First-principles data

Task: estimate the PBEsol result for hexagonal close-packed K.
Answer: bulk modulus 4 GPa
Experimentally, K (Im-3m) has a bulk modulus of 3.4 GPa (from measured elastic constants).

Q: What does PBE give for L12 Pd3Sn (remark: doubtful: differences from other cells or methods may come from unequal k-meshes, smearings or other settings)?
A: The bulk modulus is 145 GPa.

Task: estimate the PBE result for HgZn3S2Se2 (P3m1, no. 156).
Answer: bulk modulus 56 GPa

Task: estimate the PET-OMat-S (machine-learned potential) result for LaNi3Pb2 (P6/mmm).
Answer: bulk modulus 86 GPa